3R-copper indium oxide
functional: hybrid DFT (HSE06)
computed band gap: 1.73 eV

YCo3 (space group Cmcm)
functional: DFT (r2SCAN)
maximum local moment m_max: 1.87 μ_B
magnetization: 0.83 T
spin polarization ratio at the Fermi energy (absolute value): 36 %
measured: YCo3 (R-3m): ordered moment 0.4 μB (single crystal, for Co, polarised neutron diffraction); YCo3 (phase not stated): saturation moment per atom 0.38 μB (4.2 K, crystalline compound)

auricupride (AuCu3)
functional: DFT (r2SCAN)
V/N: 13.0 Å³/atom
measured: volume 13.08 Å³/atom (diffraction)

monoclinic RbLiMoO4 (rubidium lithium molybdate) (space group Cc)
functional: DFT (r2SCAN)
V/N: 18.4 Å³/atom

Ba2CuOsO6 (space group I4/mmm)
functional: DFT (r2SCAN)
remark: the magnetic order is undecided
magnetic moment: 0.26 μ_B/atom

monoclinic SrBaSiSe4 (space group P2_1/m)
functional: r2SCAN+rVV10
density: 4.69 g/cm³
energy relative to competing phases: 29 meV atom⁻¹
cohesive energy: 4.48 eV per atom

Bi3AsTe3 (space group P21/m)
functional: hybrid DFT (HSE06)
computed smallest direct band-gap energy Eg,dir: 0.50 eV

cubic Ca3PI3 (space group I4_132)
functional: hybrid DFT (HSE06)
computed band gap: 2.97 eV